DFT results

According to r2SCAN, cubic VMo (#227) has a bulk modulus B of 235 GPa.
At the r2SCAN level, tetragonal Ti4Pd5Sb5 (#82) shows a bulk modulus B of 118 GPa.
At the r2SCAN level, MgCo2O4 (P4122) shows a bulk modulus B of 202 GPa.
At the r2SCAN+rVV10 level, monoclinic CsSbAs (#12) shows a bulk modulus B of 22 GPa.
According to r2SCAN, orthorhombic Sc3Hf3Os4Ir2 (#25) has a bulk modulus B of 207 GPa.
At the r2SCAN+U level, cubic WMoO6 (#225) shows a bulk modulus B of 239 GPa.
According to r2SCAN, Ta3B8 (P6/mmm) has a bulk modulus B of 275 GPa.
At the r2SCAN level, monoclinic CaHf2O5 (#14) shows a bulk modulus B of 196 GPa.
At the r2SCAN+rVV10 level, Mg3Pd(OH)6Cl2 (C2/m) shows a bulk modulus B of 44 GPa.
Experiment gives MoB2 (P6/mmm) a bulk modulus of 317 GPa (powder, synchrotron XRD in a diamond anvil cell to 32.1 GPa). According to PBEsol, rhombohedral molybdenum diboride (MoB2) (#166) has a bulk modulus B of 318 GPa.
At the PBEsol level, CoAuO2 (R-3m) shows a bulk modulus B of 216 GPa.
According to r2SCAN, ScIr3Si7 (R-3c) has a bulk modulus B of 195 GPa.